First-principles data

cubic CdCu3O4 (space group Pm-3n, no. 223) by SevenNet-l3i5 (machine-learned potential) => Voigt–Reuss–Hill shear modulus 43.92 GPa, polycrystalline Young's modulus (Hill) 120.8 GPa, elastic modulus C11 245.5 GPa, elastic modulus C12 119.3 GPa, elastic modulus C44 34.34 GPa, VRH Poisson's ratio 0.375
monoclinic Li3MgPt4Zn4 (space group Cm, no. 8) by HSE => average volume per atom 14.1 Å^3/atom
orthorhombic CaFeOS (space group Cmc21, no. 36) by HSE => calculated band gap 2.61 eV [measured: CaFeOS (polar hexagonal layered, CaZnOS type, P63mc): band gap = 1.43 eV (powder, diffuse reflectance UV-visible spectroscopy)]
tetragonal SrYFe2O5 (space group P4/mmm, no. 123) by GGA-PBEsol => calculated band gap 0.00 eV